DFT results

PBEsol+DMFT at 600 K, paramagnetic run on triclinic TiLa3O6 (space group No. 2), double counting: following, bands: pbesol, kelvin: 600 finished: gap of the paramagnet by DMFT = 1.0 eV, paramagnet's largest lasting local moment along one axis by DMFT = 0.98 μB, largest instantaneous local moment along one axis by DMFT = 1.33 μB
PBEsol+DMFT at 600 K, paramagnetic run on orthorhombic Fe3MgO4 (space group No. 31), double counting: following, bands: pbesol, kelvin: 600 finished: gap of the paramagnet by DMFT = 1.9 eV, paramagnet's largest lasting local moment along one axis by DMFT = 3.84 μB, largest instantaneous local moment along one axis by DMFT = 3.86 μB
PBEsol+DMFT at 600 K, paramagnetic run on orthorhombic V2HfMg2O6 (space group No. 62), double counting: following, bands: pbesol, kelvin: 600 finished: gap of the paramagnet by DMFT = 2.7 eV, paramagnet's largest lasting local moment along one axis by DMFT = 2.87 μB, largest instantaneous local moment along one axis by DMFT = 2.96 μB
PBEsol+DMFT at 600 K, paramagnetic run on trigonal FeBi2O6 (space group No. 147), double counting: following, bands: pbesol, kelvin: 600 finished: gap of the paramagnet by DMFT = 0.0 eV, paramagnet's largest lasting local moment along one axis by DMFT = 4.61 μB, largest instantaneous local moment along one axis by DMFT = 4.65 μB
PBEsol+DMFT at 600 K, paramagnetic run on orthorhombic MnBeO2 (space group No. 33), double counting: following, bands: pbesol, kelvin: 600 finished: gap of the paramagnet by DMFT = 4.3 eV, paramagnet's largest lasting local moment along one axis by DMFT = 4.82 μB, largest instantaneous local moment along one axis by DMFT = 4.84 μB
r2SCAN+DMFT at 600 K, paramagnetic run on orthorhombic CrNiO4 (space group No. 63), double counting: following, bands: r2scan, kelvin: 600 finished: gap of the paramagnet by DMFT = 2.1 eV, paramagnet's largest lasting local moment along one axis by DMFT = 1.80 μB, largest instantaneous local moment along one axis by DMFT = 1.86 μB
PBEsol+DMFT at 600 K, paramagnetic run on orthorhombic FeO2 (space group No. 46), double counting: following, bands: pbesol, kelvin: 600 finished: gap of the paramagnet by DMFT = 0.0 eV, paramagnet's largest lasting local moment along one axis by DMFT = 3.49 μB, largest instantaneous local moment along one axis by DMFT = 3.73 μB
PBEsol+DMFT at 600 K, paramagnetic run on monoclinic NiCsO2 (space group No. 12), double counting: following, bands: pbesol, kelvin: 600 finished: gap of the paramagnet by DMFT = 1.8 eV, paramagnet's largest lasting local moment along one axis by DMFT = 1.05 μB, largest instantaneous local moment along one axis by DMFT = 1.35 μB
PBEsol+DMFT at 600 K, paramagnetic run on Fe4O7 (space group C2/c), double counting: following, bands: pbesol, kelvin: 600 finished: gap of the paramagnet by DMFT = 1.0 eV, paramagnet's largest lasting local moment along one axis by DMFT = 4.65 μB, largest instantaneous local moment along one axis by DMFT = 4.68 μB
PBEsol+DMFT at 600 K, paramagnetic run on CrVO4-type VPO4, double counting: following, bands: pbesol, kelvin: 600 finished: gap of the paramagnet by DMFT = 1.8 eV, paramagnet's largest lasting local moment along one axis by DMFT = 1.98 μB, largest instantaneous local moment along one axis by DMFT = 2.16 μB
PBEsol+DMFT at 600 K, paramagnetic run on orthorhombic RuBaF5 (space group No. 19), double counting: following, bands: pbesol, kelvin: 600 finished: gap of the paramagnet by DMFT = 1.9 eV, paramagnet's largest lasting local moment along one axis by DMFT = 0.96 μB, largest instantaneous local moment along one axis by DMFT = 1.23 μB
PBEsol+DMFT at 600 K, paramagnetic run on cubic TaRuBa2O6 (space group No. 225), double counting: following, bands: pbesol, kelvin: 600 finished: gap of the paramagnet by DMFT = 0.4 eV, paramagnet's largest lasting local moment along one axis by DMFT = 0.88 μB, largest instantaneous local moment along one axis by DMFT = 1.38 μB
PBEsol+DMFT at 600 K, paramagnetic run on orthorhombic MnLiO2 (space group No. 59), double counting: following, bands: pbesol, kelvin: 600 finished: gap of the paramagnet by DMFT = 1.8 eV, paramagnet's largest lasting local moment along one axis by DMFT = 3.88 μB, largest instantaneous local moment along one axis by DMFT = 3.96 μB
r2SCAN+DMFT at 600 K, paramagnetic run on monoclinic Ti2Si2O7 (space group No. 12), double counting: following, bands: r2scan, kelvin: 600 finished: gap of the paramagnet by DMFT = 2.1 eV, paramagnet's largest lasting local moment along one axis by DMFT = 0.98 μB, largest instantaneous local moment along one axis by DMFT = 1.28 μB
r2SCAN+DMFT at 600 K, paramagnetic run on K2V2S5 (space group C2/c), double counting: following, bands: r2scan, kelvin: 600 finished: gap of the paramagnet by DMFT = 0.0 eV, paramagnet's largest lasting local moment along one axis by DMFT = 0.81 μB, largest instantaneous local moment along one axis by DMFT = 1.83 μB
PBEsol+DMFT at 600 K, paramagnetic run on monoclinic FeLi2O3 (space group No. 15), double counting: following, bands: pbesol, kelvin: 600 finished: gap of the paramagnet by DMFT = 0.0 eV, paramagnet's largest lasting local moment along one axis by DMFT = 3.81 μB, largest instantaneous local moment along one axis by DMFT = 3.96 μB
PBEsol+DMFT at 600 K, paramagnetic run on monoclinic VB2O4 (space group No. 14), double counting: following, bands: pbesol, kelvin: 600 finished: gap of the paramagnet by DMFT = 4.2 eV, paramagnet's largest lasting local moment along one axis by DMFT = 2.96 μB, largest instantaneous local moment along one axis by DMFT = 3.02 μB
PBEsol+DMFT at 600 K, paramagnetic run on spinel CoCr2O4 (space group Fd-3m), double counting: following, bands: pbesol, kelvin: 600 finished: gap of the paramagnet by DMFT = 2.8 eV, paramagnet's largest lasting local moment along one axis by DMFT = 2.92 μB, largest instantaneous local moment along one axis by DMFT = 3.06 μB; vs experiment: CoCr2O4 (Fd-3m): band gap 2.5 eV (single crystal, 10 K, optical conductivity onset from reflectivity)
PBEsol+DMFT at 600 K, paramagnetic run on rhombohedral ZrMnO3 (space group No. 161), double counting: following, bands: pbesol, kelvin: 600 finished: gap of the paramagnet by DMFT = 4.2 eV, paramagnet's largest lasting local moment along one axis by DMFT = 4.83 μB, largest instantaneous local moment along one axis by DMFT = 4.85 μB
r2SCAN+DMFT at 600 K, paramagnetic run on orthorhombic Ti2CaO4 (space group No. 62), double counting: following, bands: r2scan, kelvin: 600 finished: gap of the paramagnet by DMFT = 0.0 eV, paramagnet's largest lasting local moment along one axis by DMFT = 0.92 μB, largest instantaneous local moment along one axis by DMFT = 1.31 μB
PBEsol+DMFT at 600 K, paramagnetic run on monoclinic Fe2O3 (space group No. 12), double counting: following, bands: pbesol, kelvin: 600 finished: gap of the paramagnet by DMFT = 3.8 eV, paramagnet's largest lasting local moment along one axis by DMFT = 4.72 μB, largest instantaneous local moment along one axis by DMFT = 4.75 μB; vs experiment: Fe2O3 (hematite (corundum type), R-3c): band gap 2.0 eV (literature experiment)
r2SCAN+DMFT at 600 K, paramagnetic run on orthorhombic TiCrO4 (space group No. 65), double counting: following, bands: r2scan, kelvin: 600 finished: gap of the paramagnet by DMFT = 0.0 eV, paramagnet's largest lasting local moment along one axis by DMFT = 1.96 μB, largest instantaneous local moment along one axis by DMFT = 2.33 μB
PBEsol+DMFT at 600 K, paramagnetic run on cubic NiO (space group No. 225), double counting: following, kelvin: 600 finished: gap of the paramagnet by DMFT = 4.3 eV, paramagnet's largest lasting local moment along one axis by DMFT = 1.90 μB, largest instantaneous local moment along one axis by DMFT = 1.91 μB; vs experiment: NiO (Fm-3m): band gap 3.6 eV (direct)
PBEsol+DMFT at 600 K, paramagnetic run on orthorhombic LaTiO3 (space group Pnma), double counting: following, bands: pbesol, kelvin: 600 finished: gap of the paramagnet by DMFT = 0.0 eV, paramagnet's largest lasting local moment along one axis by DMFT = 0.88 μB, largest instantaneous local moment along one axis by DMFT = 1.32 μB; vs experiment: LaTiO3 (orthorhombic perovskite, Pnma): band gap 0.2 eV (Mott gap)